DFT results

* Cd₄Hg₂Se₃Te₃ [P3m1], Au at the Hg position (next to 1 Se and 3 Te), 1/6 substitution: DFT-PBEsol energy of substitution 0.65 eV
* La₂AlSi, slab cut parallel to the (110) plane, film thickness ~10 Å, plane indexed on the ordered lattice: DFT-r2SCAN calculated bandgap energy 0.00 eV
* Li3TaO4 [P2/c], Mg substituting for Li (site 3 of 3), 1 in 12: DFT-HSE06 (remark: doubtful: it includes the strain energy of another functional's geometry) energy of substitution 1.55 eV
* RuRh₂Pt₆ [C2/m]: HSE03 N(E) within ~0.2 eV of EF 1.145 states/eV per atom
* sulphotsumoite (Bi₃Te₂S), Cd at the Bi position (next to 6 Te), 4.17% Cd substitution: r2SCAN+D3(BJ) lattice parameter a 4.312 angstrom, c 23.72 angstrom, doped-site bond distance d_avg, averaged over the 6 nearest neighbours 3.048 angstrom, ΔV/V (per-atom volumes) -0.995 %
* chalcopyrite AgInS₂ [I4̄2d], Ti at the In position, 1/10 substitution: DFT-HSE06 (remark: doubtful: it includes the strain energy of another functional's geometry) energy of substitution -1.54 eV
* SbTeCl [P3m1], two-dimensional (2D) nanosheet, layer count 1: TASK me* 0.18 mₑ
* GaAl₇Sb₈ [Cm], neutral O interstitial, 32-atom supercell, elemental reference states: DFT-HSE06 (remark: doubtful: it includes the strain energy of another functional's geometry) formation energy -0.87 eV
* MnCo₅(101) [P4/mmm], film thickness 4.7 Å: DFT-PBEsol net magnetic moment μ 2.04 μB/atom
* PtV₂Se₆ [C2/m]: rVV10 calculated bandgap energy 0.00 eV
* K₅PdO₂I [P4/mmm], Ba at the K position (14-fold site), 1/20 substitution: MS1 (remark: doubtful: it includes the strain energy of another functional's geometry) energy of substitution -0.55 eV
* TiTaV2Ge2 [P4mm]: DFT-HSE06 N(E) within ~0.4 eV of EF 0.318 states/eV per atom
* Mg₂CdZnTe₄ [R3m]: r2SCAN+SOC calculated minimum direct energy gap 1.416 eV
* V₂MnOs [P4/mmm]: WC N(E) within ~0.4 eV of EF 1.004 states/eV per atom
* Hf2Co3Ge, (10-10) film, about 9 Å thick (on the ordered crystal's own axes): DFT-PBEsol work function φ 4.11 eV
* YbPb [P4/mmm]: DFT-PBEsol V/N 27.4 Å³ per atom; vs observed: volume = 28.72 Å³/atom (diffraction)
* Pt₅Cu(110) [C2/m], film thickness 10.7 Å: DFT-PBEsol work function φ 5.31 eV
* Au₂Cu(001) [I4/mmm], film thickness 22.9 Å: DFT (LDA) work function φ 5.38 eV
* CdHg₆SeTe₄S₂ [Cm]: DFT-r2SCAN shear modulus (VRH average) 13.96 GPa, E_Hill 37.95 GPa, formation energy referenced to the Imm2 phases of CdHg₆SeTe₆ and CdHg₆SeS₆ 10.38 meV atom⁻¹, ν_VRH 0.359, polycrystalline longitudinal sound velocity 2.933 km/s, transverse sound velocity vt of the polycrystalline aggregate 1.374 km/s
* La₄As₂TeS(110) [Imma], film thickness 15.3 Å: DFT-HSE06 (remark: doubtful: it includes the strain energy of another functional's geometry) surface formation energy 0.54 J m⁻²
* Fe₇Pt₆ [R3̄m]: DFT-PBEsol enthalpy of formation -0.10 eV per atom
* Cr₄Sn [I4/m]: DFT-PBEsol V/N 12.8 Å³ per atom
* Sn₂SSe₂Te [Imm2]: DFT-HSE06 (remark: doubtful: it includes the strain energy of another functional's geometry) enthalpy of formation -0.30 eV per atom
* Ba₂ZnSi₂O₇ [C2/c], H at the O position (site 4 of 4), 1/14 substitution: r2SCAN-L (remark: doubtful: it includes the strain energy of another functional's geometry) energy of substitution 5.89 eV
* FePt₃ [P4/mmm]: r2SCAN+rVV10 N(E) within ~0.4 eV of EF 0.698 states/eV per atom, maximum site-projected spin moment 3.614 Bohr magnetons; vs observed: FePt3 (Cu3Au type, Pm-3m): ordered moment = 3.3 μB (for Fe, 0 K, saturation moment)
* Pd₂SnP [Pnma]: DFT-HSE06 calculated bandgap energy 0.00 eV
* BaAgBiS₃ [P2₁/m], neutral Ba on the Bi site, periodic cell with 24 atoms: DD-r2SCANH calculated HOMO-LUMO energy gap ΔEHL 0.000 eV
* wurtzite-stannite Li₂CdGeS₄(010), film thickness 13.6 Å: HSEsol E_vac − E_VBM 6.77 eV
* MgCd₄O₅(110) [I4/mmm], film thickness 9.3 Å: DFT-HSE06 mean nearest-neighbor separation 2.229 angstrom, slab thickness d between the centres of the outermost atoms 7.096 angstrom, shortest nearest-neighbor distance 2.069 angstrom
* Mo4Cr [I4/m], neutral Mo vacancy, 25-atom cell, Mo-rich: DFT-PBEsol formation energy 2.91 eV
* SrSi₂ [R3̄m]: mBEEF N(E) within ~0.4 eV of EF 0.133 states/eV per atom
* InAl₄As₃Sb₂ [Cm], neutral In on the As site (site 2 of 3), periodic cell with 30 atoms: HLE16 (remark: doubtful) total spin magnetic moment of the cell 2.001 Bohr magnetons